DFT results

When PbSbTeSeI (space group R-3m) is calculated with DFT-HSE06, the computed band-gap energy is 0.80 eV.

When a Ti$_{2}$RuCu(311) slab (space group P4/mmm) is calculated with DFT-r2SCAN, the surface energy is 2.33 J m⁻².

When a Ti$_{3}$Ga$_{2}$N$_{2}$(10$\bar{1}$2) slab (space group P$\bar{3}$m1) is calculated with learned potential, on a structure that it relaxed and DFT didn't, the E$_{ads}$ of CO (MLIP energy and geometry, no DFT relaxation) is -0.94 eV.

We ran DFT-r2SCAN on Hf$_{5}$H$_{4}$S$_{2}$ (space group I4/mmm) and found that its mean atomic volume is 13.3 Å³ per atom.

When the (112) surface of Ba2SrSiO5 (space group I4/mcm) is calculated with DFT-r2SCAN (remark: may be polar), the surface energy is 1.43 J m⁻².

When NaTi$_{2}$O$_{3}$ (space group P$\bar{3}$m1) is calculated with DFT-r2SCAN, the total magnetic moment per atom is 0.00 μ_B/atom.

When Ga$_{2}$P$_{2}$HCl (space group P2$_{1}$/m) is calculated with r2SCAN+rVV10, the bulk modulus K is 31 GPa.

We ran DFT-HSE06 on RbSn (space group I4$_{1}$/acd) and found that its mean atomic volume is 42.8 Å³ per atom. When RbSn (I41/acd) is measured, the volume is 41.50 Å³/atom (295 K, diffraction).